1. Cu$_{3}$MnO$_{6}$ (Cmmm): r2SCAN+U elastic tensor component C$_{44}$ 31.0 GPa, elastic tensor component C$_{55}$ 54.4 GPa, elastic tensor component C$_{66}$ 76.8 GPa
2. C10H6CdN10O6 (C2/c): r2SCAN+rVV10 elastic tensor component C$_{46}$ -3.2 GPa
3. Pd14InSb (P4/mmm): r²SCAN elastic tensor component C$_{11}$ 238 GPa, elastic tensor component C$_{12}$ 116 GPa, elastic tensor component C$_{13}$ 164 GPa, elastic tensor component C$_{33}$ 204 GPa, elastic tensor component C$_{44}$ 78.0 GPa, elastic tensor component C$_{66}$ 26.2 GPa
4. LuAG (Lu$_{3}$Al$_{5}$O$_{12}$): r²SCAN elastic tensor component C$_{11}$ 343 GPa, elastic tensor component C$_{12}$ 120 GPa, elastic tensor component C$_{44}$ 119 GPa [experiment: C11 = 342 GPa, C12 = 112 GPa, C44 = 115 GPa]
5. Y$_{3}$Zn$_{2}$Al$_{3}$ (Cmcm): r²SCAN elastic tensor component C$_{44}$ 45.7 GPa, elastic tensor component C$_{55}$ 70.9 GPa, elastic tensor component C$_{66}$ 59.2 GPa
6. Mn$_{2}$Pd$_{8}$Te (C2/m): r²SCAN elastic tensor component C$_{46}$ -6.8 GPa
7. C8H8DyNO9 (P-1): r2SCAN+rVV10 elastic tensor component C$_{24}$ 6.4 GPa, elastic tensor component C$_{25}$ 0.1 GPa, elastic tensor component C$_{26}$ -0.5 GPa, elastic tensor component C$_{34}$ -18.5 GPa, elastic tensor component C$_{35}$ 10.7 GPa, elastic tensor component C$_{36}$ -5.2 GPa
8. Sc$_{5}$As$_{2}$Te$_{2}$ (Cmce): r²SCAN elastic tensor component C$_{11}$ 135 GPa, elastic tensor component C$_{12}$ 41.9 GPa, elastic tensor component C$_{13}$ 42.0 GPa, elastic tensor component C$_{22}$ 134 GPa, elastic tensor component C$_{23}$ 32.5 GPa, elastic tensor component C$_{33}$ 135 GPa
9. CaNiGeSi (Cmcm): r²SCAN elastic tensor component C$_{44}$ 68.6 GPa, elastic tensor component C$_{55}$ 42.9 GPa, elastic tensor component C$_{66}$ 46.4 GPa
10. CsRbTl$_{2}$Br$_{8}$ (I$\bar{4}$): r2SCAN+rVV10 elastic tensor component C$_{16}$ 3.1 GPa
11. Mg$_{8}$AgZn$_{2}$ (Immm): r²SCAN elastic tensor component C$_{11}$ 92.0 GPa, elastic tensor component C$_{12}$ 40.1 GPa, elastic tensor component C$_{13}$ 17.2 GPa, elastic tensor component C$_{22}$ 58.6 GPa, elastic tensor component C$_{23}$ 49.1 GPa, elastic tensor component C$_{33}$ 75.9 GPa
12. Zr$_{5}$Ru$_{3}$ (P4/mmm): r²SCAN elastic tensor component C$_{11}$ 299 GPa, elastic tensor component C$_{12}$ 90.4 GPa, elastic tensor component C$_{13}$ 96.7 GPa, elastic tensor component C$_{33}$ 235 GPa, elastic tensor component C$_{44}$ 66.0 GPa, elastic tensor component C$_{66}$ 50.6 GPa